Simulation summary

* ThTi2O6 (C2/c), +0.5% uniaxial strain along [010]: DFT-r2SCAN length of lattice vector a 10.81 Å, b 8.637 Å, length of lattice vector c 5.189 Å, crystal density 6.417 g/cm³, mean nearest-neighbour distance 1.959 Å, shortest bond length from Ti to its first coordination sphere 1.864 Å [measured: ThTi2O6 (C2/c): a = 10.799, b = 8.57, c = 5.192 Å (single crystal, single-crystal XRD, on the paper's own axes); unstrained ThTi2O6 (α, C2/c): density = 6.462 g/cm³ (synthetic, flux method, X-ray diffraction)]